CdAl2SnO6 (P-6m2)
functional: DFT (r2SCAN)
formation energy from the elements: -1.78 eV atom⁻¹

Si3C5, two-dimensional (2D) nanosheet, +0.8% equibiaxial in-plane strain
functional: DFT-PBEsol
remark: doubtful
electron affinity: 4.26 eV

CoTi (No. 187)
functional: WC
electronic density of states near the Fermi level (within about 0.2 eV): 1.397 states/eV per atom
mean Fermi velocity ⟨v_F⟩: 2.181 10⁵ m/s

W2NbTaAs8 (No. 8)
functional: DFT (r2SCAN)
formation energy from the elements: -0.32 eV atom⁻¹

ReMnS4 (No. 10)
functional: DFT-PBE
electronic density of states near the Fermi level (within about 0.2 eV): 0.347 states/eV per atom
spin polarisation near the Fermi level: -15.29 %
largest on-site spin moment: 0.935 Bohr magnetons

PdNiGe2 (No. 31)
functional: DFT (r2SCAN)
lattice parameter a: 3.520 Å
unit-cell parameter b: 5.557 Å
unit-cell edge length c: 6.053 Å
D_calc: 8.705 g/cm³
average distance from each atom to its closest neighbor: 2.413 Å
minimum first-shell distance around Ni: 2.425 Å

HfO2 (No. 12)
functional: MACE-MPA-0 (machine-learned potential)
formation energy from the elements: -3.69 eV atom⁻¹
measured: HfO2 (monoclinic, P21/c): formation enthalpy -1144 kJ/mol, or -3.953 eV/atom

Bi2Sb2As3Br3 (No. 8), -1.2% uniaxial strain parallel to [010]
functional: PBE+D3(BJ)
volume per atom: 28.2 Å³ per atom

Ag8O3S (P-42m)
functional: DFT-PBEsol
remark: doubtful
unit-cell edge length c: 10.19 Å

MoW2Si6 (No. 12), -1% isotropic strain within the (001) plane
functional: MACE-MPA-0 (machine-learned potential)
E(ε) − E(0): 5.217 meV per atom
direction-averaged in-plane stress σ_ip (positive for tension): -6.258 GPa

WSO6 (No. 99)
functional: DFT-PBEsol
remark: doubtful: the cell is unstable against strain in DFT
elastic stiffness c11: 405.3 GPa
elastic stiffness c12: 153.3 GPa
elastic stiffness c13: 49.89 GPa
elastic stiffness c33: 93.10 GPa
elastic stiffness c44: 41.36 GPa

ZrTiN2 (P4/mmm)
functional: DFT (r2SCAN)
elastic stiffness c13: 125.8 GPa
elastic stiffness c33: 573.6 GPa
elastic stiffness c44: 143.3 GPa
Poisson's ratio (Voigt–Reuss–Hill average): 0.240
isotropic aggregate V_P: 8.867 km/s
polycrystalline transverse sound velocity: 5.187 km/s

CoSi (No. 59)
functional: hybrid DFT (HSE06)
largest on-site spin moment: 0.918 Bohr magnetons

InZr2N2 (No. 139), at a pressure of 2 GPa
functional: DFT-PBEsol
electronic density of states near the Fermi level (within about 0.2 eV): 0.469 states/eV per atom

LiGaSSe, sheet, on the lattice of InGaSSe
functional: DFT-PBE
remark: doubtful
electron affinity: 5.61 eV

Mn6SiSnC2 (No. 123), +1.2% isotropic strain within the (001) plane
functional: DFT-PBEsol
remark: doubtful
E(ε) − E(0): 5.459 meV per atom

ordered Sn1.5Ge0.5C (No. 156), at a pressure of 2 GPa
functional: LAK
electronic density of states near the Fermi level (within about 0.2 eV): 0.227 states/eV per atom

NbTaSc2O8 (No. 82), -2% isotropic strain within the (001) plane
functional: DFT (r2SCAN)
remark: doubtful
E(ε) − E(0): 13.06 meV per atom

PtIrW2 (No. 25)
functional: MACE-MPA-0 (machine-learned potential)
remark: without LO-TO splitting
top zone-centre optical mode: 152 cm-1

SnCdBi4Te8, sheet
functional: PBEsol+D3(BJ)
remark: doubtful
VBM depth below vacuum: 5.35 eV

In5CuTe8 (No. 5)
functional: DFT-PBEsol
formation energy from the elements: -0.26 eV atom⁻¹

YLa5O9 (No. 156)
functional: DFT-PBE
lattice parameter a: 3.898 Å
unit-cell edge length c: 18.39 Å
D_calc: 6.362 g/cm³
average distance from each atom to its closest neighbor: 2.402 Å

ZrSSe (P-3m1)
functional: rSCAN
calculated band-gap energy: 0.31 eV
measured: band gap 1.46 eV (single crystal, n-type, approximate)

TaC (No. 194), atoms initially in the NiAs-type arrangement
functional: DFT (LDA)
electronic density of states near the Fermi level (within about 0.2 eV): 0.421 states/eV per atom
mean Fermi velocity ⟨v_F⟩: 4.677 10⁵ m/s
shear modulus (VRH average): 186.7 GPa
Hill Young's modulus E_H: 471.0 GPa
ΔE (vs. P-62m phase): -161.2 meV per atom
measured: TaC (B1, Fm-3m): shear modulus 220 GPa (300 K); TaC (Fm-3m): Young's modulus 560 GPa

LaCsNF (No. 160), +1.5% uniaxial strain parallel to [11-20]
functional: PBE+D3(BJ)
E(ε) − E(0): 1.315 meV per atom
uniaxial stress σ (positive in tension): 1.223 GPa

GeZrO4 (No. 11)
functional: DFT-PBE
volume per atom: 12.0 Å³ per atom
measured: GeZrO4 (I41/a): volume 10.41 Å³/atom (diffraction)

alpha-V2O5 (Pmmn), at 1 GPa
functional: PET-OMat-S+D3(BJ) (machine-learned potential)
volume per atom: 12.7 Å³ per atom
measured: V2O5 (Pmmn) at ambient pressure: volume 12.91 Å³/atom (diffraction)

CoMoS2Se2, sheet
functional: DFT-PBE
electronic density of states near the Fermi level (within about 0.2 eV): 0.543 states/eV per atom
spin polarisation near the Fermi level: 61.03 %
largest on-site spin moment: 0.765 Bohr magnetons

Mg6SSe5 (No. 146)
functional: BLYP
remark: doubtful: it includes the strain energy of another functional's geometry
formation energy from the elements: -1.47 eV atom⁻¹

Mg3F2Br4 (I4/mmm)
functional: DFT-PBE
formation energy from the elements: -2.08 eV atom⁻¹

hexagonal LaBr3, +2.4% isotropic strain within the (0001) plane
functional: DFT-PBEsol
strain component in the direction normal to (0001): -2.225 %

ordered Ta0.375Nb0.625C (No. 156)
functional: DFT-PBEsol
volume per atom: 11.3 Å³ per atom